DFT results

We ran DFT-PBEsol on LiCuAs [No. 216] and found that its V/N is 14.8 Å^3/atom. When NiAs-type NiTe [P63/mmc] is calculated with DFT-r2SCAN, the V/N is 18.5 Å^3/atom. In experiments on it, the volume is 18.15 Å³/atom (diffraction). We ran DFT-r2SCAN on Ba2C12HF [No. 187] and found that its V/N is 11.4 Å^3/atom. When Hf2BiN [No. 194] is calculated with DFT-r2SCAN, the V/N is 17.6 Å^3/atom. When HgP2 [No. 33] is calculated with r2SCAN+rVV10, the V/N is 22.7 Å^3/atom. We ran r2SCAN+U on BeMo2O4 [No. 46] and found that its V/N is 10.2 Å^3/atom. When Ag2Ga2TeS3 [No. 5] is calculated with DFT-HSE06, the V/N is 23.8 Å^3/atom. We ran DFT-r2SCAN on Mn3Al [Pm-3m] and found that its V/N is 14.0 Å^3/atom.